First-principles data

When Hf2Zr2O (No. 123) is calculated with SCAN, the enthalpy of formation is -1.19 eV per atom. We ran DFT-PBEsol on SrPt5 (No. 191) (under biaxial strain of -2.4% in the (10-10) plane) and found that its min. optical phonon freq. at Γ (imag. as negative) is 63.88 cm^-1. We ran DFT (LDA) on Ti3Zr (No. 187) and found that its atomic volume is 17.5 A^3/atom. When Rb2ZrI6 (No. 225) is calculated with DFT-PBEsol (remark: without LO-TO splitting), the ω_max(Γ) is 181 cm^-1. When Al2CF2 (P-3m1) is calculated with PET-MAD-S 1.6 (machine-learned potential) (remark: doubtful: the cell is unstable against strain in DFT), the elastic modulus C44 is 8.66 GPa, the Poisson's ratio (Voigt–Reuss–Hill average) is 0.313, the v_L (polycrystal) is 5.772 km s⁻¹, the polycrystalline transverse sound velocity is 3.013 km s⁻¹ and the elastic-constant Debye temperature T_D is 457.0 K. When In2Si (No. 12) is calculated with SOGGA11, the enthalpy of formation is 0.17 eV per atom. When TiRuNiAl (F-43m) is calculated with DFT-PBEsol, the enthalpy of formation is -0.68 eV per atom. We ran HISS on AgCuTl2S4 (No. 121) and found that its m_e* is 0.10 mₑ. When BaPtAs2 (P2/m) is calculated with HISS+SOC, the electronic DOS in a window of about ±0.2 eV centered on the Fermi energy is 0.076 states/eV per atom. When Hf3TaCN3 (Pm-3m) is calculated with DFT-r2SCAN, the enthalpy of formation is -1.50 eV per atom. We ran DFT-r2SCAN on Rh3Si (No. 123) and found that its electronic DOS in a window of about ±0.2 eV centered on the Fermi energy is 0.775 states/eV per atom, its avg. Fermi velocity v_F is 3.920 10⁵ m/s, its spin polarisation in the vicinity of the Fermi level is -37.95 % and its max. atomic spin moment m_s is 1.071 μB. We ran r²SCAN+rVV10 on CoRh3As4 (No. 6) and found that its atomic volume is 14.9 A^3/atom. We ran r²SCAN+SOC on NbPt2Ag (No. 123) and found that its electronic DOS in a window of about ±0.2 eV centered on the Fermi energy is 0.644 states/eV per atom and its avg. Fermi velocity v_F is 3.934 10⁵ m/s. When Ca2Ga2Al2Se3S5 (P1) is calculated with PET-OMat-S (machine-learned potential), the polycrystalline transverse sound velocity is 2.321 km s⁻¹ and the elastic-constant Debye temperature T_D is 266.6 K. We ran SevenNet-l3i5 (machine-learned potential) on BaInCu2 (No. 160) and found that its elastic modulus C44 is 8.40 GPa, its Poisson's ratio (Voigt–Reuss–Hill average) is 0.352, its v_L (polycrystal) is 3.221 km s⁻¹, its polycrystalline transverse sound velocity is 1.538 km s⁻¹ and its elastic-constant Debye temperature T_D is 174.0 K. When Ba3La4S9 (No. 146) is calculated with SevenNet-l3i5 (machine-learned potential), the min. optical phonon freq. at Γ (imag. as negative) is 48.76 cm^-1. When cinnabar-phase cadmium telluride (under uniaxial strain of +1% in the [1-100] direction) is calculated with DFT-PBEsol, the atomic volume is 30.5 A^3/atom. When unstrained CdTe (F-43m) is measured, the volume is 34.01 Å³/atom (diffraction). We ran DFT-PBEsol on MoCo8 (No. 139) and found that its polycrystalline transverse sound velocity is 3.542 km s⁻¹ and its elastic-constant Debye temperature T_D is 533.2 K. When AlN (aluminum nitride) (No. 216) (under biaxial strain of +1% in the (001) plane) is calculated with SCAN, the theoretical direct band gap is 4.763 eV. As measured, AlN (F-43m) has a smallest direct gap of 5.93 eV (film, spectroscopic ellipsometry). We ran DFT-HSE06 on CdZnHg2STe3 (No. 38) ((001)-plane biaxial strain: -2.4%, cell clamped out of plane) and found that its theoretical direct band gap is 0.753 eV, its strain-induced change in total energy is 12.36 meV atom⁻¹ and its average in-plane normal stress (+ tensile, − compressive) is -2.672 GPa. When LaPdGaAl2 (No. 44) is calculated with DFT-r2SCAN, the atomic volume is 20.3 A^3/atom. We ran HSE06+D3(BJ) on LiS8 (No. 12) and found that its atomic volume is 19.5 A^3/atom. We ran PET-OMAD-S (machine-learned potential) on RbBaAs (No. 216) and found that its G_VRH is 8.36 GPa, its Hill-averaged Young's modulus is 21.32 GPa, its elastic modulus C11 is 36.96 GPa, its elastic modulus C12 is 5.17 GPa, its elastic modulus C44 is 5.28 GPa and its Poisson's ratio (Voigt–Reuss–Hill average) is 0.275. When Ti3Ge5As (No. 5) is calculated with HISS, the theoretical band gap is 0.00 eV. When VFe4AlSi2 (No. 166) is calculated with DFT (LDA) (remark: doubtful: the gap is so narrow that the bands may be inverted), the m_e* is 1.84 mₑ. When In2SnSe (I-42d) is calculated with N12, the enthalpy of formation is -0.11 eV per atom. We ran DFT-PBEsol on Li3Tl (No. 225) (under biaxial strain of +0.5% in the (111) plane) (remark: without LO-TO splitting) and found that its ω_max(Γ) is 350 cm^-1. When MnO (manganese monoxide) (No. 36) (under biaxial strain of -2% in the (001) plane) is calculated with DFT-r2SCAN, the atomic volume is 12.6 A^3/atom. As measured, unstrained MnO (Fm-3m) has a volume of 10.97 Å³/atom (diffraction). When La5Ta2O12 (C2/m) is calculated with DFT (LDA) (remark: doubtful: a missing or small moment may come from starting with too little spin, or none), the electronic DOS in a window of about ±0.4 eV centered on the Fermi energy is 0.100 states/eV per atom. When TaNbPt2S6Se2 (No. 8) (under biaxial strain of -3% in the (001) plane) is calculated with GFN1-xTB (tight binding), the electronic DOS in a window of about ±0.4 eV centered on the Fermi energy is 0.503 states/eV per atom, the strain-induced change in total energy is 9.570 meV atom⁻¹ and the average in-plane normal stress (+ tensile, − compressive) is -3.234 GPa. When FeC2N2SeS (No. 8) is calculated with vdW-DF2 (remark: not the ground state; doubtful: the cell isn't fully relaxed), the electronic DOS in a window of about ±0.2 eV centered on the Fermi energy is 0.508 states/eV per atom, the spin polarisation in the vicinity of the Fermi level is -66.79 % and the max. atomic spin moment m_s is 3.322 μB. We ran SevenNet-l3i5 (machine-learned potential) on ZnPtH6 (No. 148) and found that its bulk modulus K is 32 GPa.